DFT results

[r²SCAN] tetragonal Ba9Mn2O9 (I4/mmm, No. 139): volume = 21.1 Å³ per atom
[HSE06] CsPrMo2O8 (Pccm): volume = 17.6 Å³ per atom [experiment: volume = 16.91 Å³/atom (diffraction)]
[r²SCAN] hexagonal LiBC (P63/mmc, No. 194): volume = 7.6 Å³ per atom
[a learned potential, on a structure that the potential relaxed and DFT didn't] RbMoSb2O7 (Cm): volume by a learned potential, on a structure that it relaxed and DFT didn't = 14.94 Å³ per atom, formation energy by a learned potential, on a structure that it relaxed and DFT didn't = -1.709 eV per atom, energy above rivals by a learned potential, on a structure that it relaxed and DFT didn't = 153 meV per atom